Calculated properties

With r²SCAN+rVV10, we obtain for TaSSe (P3m1) (remark: doubtful) an electronic density of states near the Fermi level (within about 0.4 eV) of 0.607 states/eV per atom. With DFT (PBE), we obtain for SnPb3Ge4Si4 (P1) an electronic density of states near the Fermi level (within about 0.4 eV) of 0.269 states/eV per atom. With r2SCAN meta-GGA, we obtain for NbWSe3Te (P3m1) (remark: doubtful) an electronic density of states near the Fermi level (within about 0.4 eV) of 0.429 states/eV per atom. With DFT (PBEsol), we obtain for a neutral Ru vacancy in YRu2Si2 (I4/mmm) (25-atom cell) an electronic density of states near the Fermi level (within about 0.4 eV) of 0.557 states/eV per atom. With DFT (PBE), we obtain for TiCoSi (P-62m) an electronic density of states near the Fermi level (within about 0.4 eV) of 0.742 states/eV per atom. With revPBE, we obtain for Si11C (Cm) an electronic density of states near the Fermi level (within about 0.4 eV) of 0.069 states/eV per atom. With PBE+D3(BJ), we obtain for the P_Se defect (next to 3 Nb) in NbWS2Se2 (P3m1) (1 in every 8 substituted) an electronic density of states near the Fermi level (within about 0.4 eV) of 0.409 states/eV per atom. With DFT-LDA, we obtain for the As_Ge defect (site 2 of 6) in PbSi5Ge6 (P3m1) (1 in every 18 substituted) (remark: doubtful) an electronic density of states near the Fermi level (within about 0.4 eV) of 0.206 states/eV per atom. Calculations on PdNiGeSi (Pmn21) with r2SCAN meta-GGA yield an electronic density of states near the Fermi level (within about 0.4 eV) of 0.279 states/eV per atom. Calculations on Ni2SbTe2 (P63/mmc) with DFT (PBE) yield an electronic density of states near the Fermi level (within about 0.4 eV) of 0.545 states/eV per atom. With r2SCAN meta-GGA, we obtain for the Vac_Cu (q = 0) defect in SrCuSb (P63/mmc) (24 atoms per supercell) (remark: doubtful) an electronic density of states near the Fermi level (within about 0.4 eV) of 0.135 states/eV per atom. With DFT (PBE), we obtain for CaCo2P2 (I4/mmm) an electronic density of states near the Fermi level (within about 0.4 eV) of 0.597 states/eV per atom, a spin polarization near the Fermi level of 13.70 % and a maximum spin magnetic moment on a single atom of 0.564 μ_B. In experiments on it, the ordered moment is 0.32 μB (collapsed tetragonal, powder, for Co, neutron diffraction). Calculations on TiTaVC3 (I4mm) with r2SCAN meta-GGA yield an electronic density of states near the Fermi level (within about 0.4 eV) of 0.424 states/eV per atom. Calculations on the Bi_Nb defect in BaNbS3 (P63/mmc) (1 in every 6 substituted) with DFT-LDA (remark: doubtful: the average over energy may be far from the value at the Fermi level itself, and can even change the other way) yield an electronic density of states near the Fermi level (within about 0.4 eV) of 0.167 states/eV per atom. Calculations on ilmenite TiFeO3 (R-3) with DFT (PBEsol) yield an electronic density of states near the Fermi level (within about 0.4 eV) of 0.381 states/eV per atom, a spin polarization near the Fermi level of -99.60 % and a maximum spin magnetic moment on a single atom of 3.321 μ_B. Experimentally, it has an ordered moment of 4 μB (ilmenite, for Fe). Calculations on the Hg_Mg (q = 0) defect (5-fold site) in Mg5Hg3 (P63/mcm) (32 atoms per supercell) with r2SCAN meta-GGA yield an electronic density of states near the Fermi level (within about 0.4 eV) of 0.282 states/eV per atom. With DFT (PBE), we obtain for the (10-10) surface plane of WN (P63mc) (10.0 Å slab) an electronic density of states near the Fermi level (within about 0.4 eV) of 0.602 states/eV per atom. With GFN1-xTB (tight binding), we obtain for the As_Si defect (site 2 of 9) in GeSi9C2 (P3m1) (2.78% As doping) an electronic density of states near the Fermi level (within about 0.4 eV) of 0.104 states/eV per atom. Calculations on the Sb_Ta defect in a sheet of TaSe2 (25% Sb doping) with DFT (PBE) (remark: doubtful) yield an electronic density of states near the Fermi level (within about 0.4 eV) of 0.447 states/eV per atom. Calculations on the Hf_Nb (q = 0) defect (site 2 of 2) in Hf3ZrNb4N8 (P-6m2) (32 atoms per supercell) with WC yield an electronic density of states near the Fermi level (within about 0.4 eV) of 0.357 states/eV per atom. Calculations on Ti3Hf2C2N3 (I4/mmm) with DFT (PBEsol) yield an electronic density of states near the Fermi level (within about 0.4 eV) of 0.350 states/eV per atom. Calculations on perovskite YTiO3 (Pnma) with DFT-LDA yield an electronic density of states near the Fermi level (within about 0.4 eV) of 0.526 states/eV per atom. Calculations on the Vac_W (q = 0) defect in MoPt2-type WPt2 (27 atoms per supercell) with r2SCAN meta-GGA yield an electronic density of states near the Fermi level (within about 0.4 eV) of 0.553 states/eV per atom. Calculations on Ru2Co3Si5 (P4/mmm) with r²SCAN+rVV10 yield an electronic density of states near the Fermi level (within about 0.4 eV) of 0.487 states/eV per atom. Calculations on Ni4AuCuSn2 (R-3m) with DFT-LDA yield an electronic density of states near the Fermi level (within about 0.4 eV) of 0.554 states/eV per atom. With DFT-LDA, we obtain for the I_Se defect (site 3 of 4) in Ta3NbSe8 (P-6m2) (4.17% I doping) an electronic density of states near the Fermi level (within about 0.4 eV) of 0.529 states/eV per atom. With MS2, we obtain for the Hf_Nb defect in NbWSi4 (C2/m) (biaxial ε∥ = -3% on (001) ≡ {101}_tet, 25% Hf) an electronic density of states near the Fermi level (within about 0.4 eV) of 0.248 states/eV per atom. With DFT (PBE), we obtain for HfZr3Au6In6 (I-42m) an electronic density of states near the Fermi level (within about 0.4 eV) of 0.648 states/eV per atom. Calculations on the O_i (q = 0) defect in paramelaconite (Cu4O3) (28 atoms per supercell) with DFT (PBEsol) yield an electronic density of states near the Fermi level (within about 0.4 eV) of 0.559 states/eV per atom, a spin polarization near the Fermi level of 1.02 % and a maximum spin magnetic moment on a single atom of 0.195 μ_B. With r2SCAN meta-GGA, we obtain for Hf2TiVO8 (C222) (remark: doubtful) an electronic density of states near the Fermi level (within about 0.4 eV) of 0.260 states/eV per atom and a spin polarization near the Fermi level of 99.58 %. With DFT (PBE), we obtain for the Ni_i (q = 0) defect in CoNi3Si8 (Pm-3m) (24 atoms per supercell) an electronic density of states near the Fermi level (within about 0.4 eV) of 0.235 states/eV per atom. Calculations on a neutral Cd-on-Au antisite in AuCd (R-3m) (32-atom cell) with DFT (PBEsol) yield an electronic density of states near the Fermi level (within about 0.4 eV) of 0.284 states/eV per atom.